Task: estimate the SevenNet-l3i5 (machine-learned potential) result for BaPbZrNbO₆ (F4̄3m) (remark: without LO-TO splitting).
Answer: highest zone-center phonon frequency 726 cm-1

Task: estimate the PET-OMAD-S (machine-learned potential) result for Hf₂VCN₂ (P3m1) (remark: without LO-TO splitting).
Answer: highest zone-center phonon frequency 642 cm-1

As measured, unstrained BN (hexagonal, AA' stacking, P63/mmc) has a highest zone-centre phonon of 1366 cm⁻¹ (Raman spectroscopy).
Q: What does GFN1-xTB (tight binding) give for BN (Fmm2) (-2.4% biaxial strain in the (010) plane) (remark: without LO-TO splitting)?
A: The highest zone-center phonon frequency is 1406 cm-1.

Task: estimate the DFT-PBEsol result for Al₃PN₂ (Cmc2₁) (remark: without LO-TO splitting).
Answer: highest zone-center phonon frequency 675 cm-1